Calculated properties

compound, symmetry, experimental value, method, cell volume per atom [Å³/atom]
Hf2Zr4Pt3AuNi2Al6, "Cm, No. 8", -, r2SCAN meta-GGA, 17.1
Ta2PdS6, "C2/m, No. 12", volume = 19.25 Å³/atom (diffraction), HSE06+D3(BJ), 18.2
Ga3BNAs3, "Cm, No. 8", -, r2SCAN meta-GGA, 17.6
Nb4NiCu3, "Pmm2, No. 25", -, r2SCAN meta-GGA, 14.9
V2Mn3CoSi2, "R3m, No. 160", -, PET-OMat-S (machine-learned potential), 11.2
BaSn5Te6, "C2/m, No. 12", -, SevenNet-0 (machine-learned potential), 35.2
Ag2CdGeSe2Te2, P1, -, DFT (PBEsol), 28.2
Ti6TlSnC2, "Fm-3m, No. 225", -, r2SCAN meta-GGA, 15.2
Y3GaSe4S2, "P1, No. 1", -, r2SCAN meta-GGA, 25.1
YAgS2, "C2/m, No. 12", -, HSE06 hybrid DFT, 23.6
YTiCu2Pd4, "Pmm2, No. 25", -, HSE06 hybrid DFT, 15.7
LuSc3HfN4, "Cm, No. 8", -, PET-OMat-S (machine-learned potential), 13.4
Ir4BiSb3Se4, "R3, No. 146", -, DFT (PBEsol), 20.0
TaRuRhGe, "I-4m2, No. 119", -, PET-OMat-S (machine-learned potential), 15.0
Zr2TiS3Se3, "Cm, No. 8", -, rVV10, 23.6
La3In2, Immm, -, DFT (PBEsol), 30.5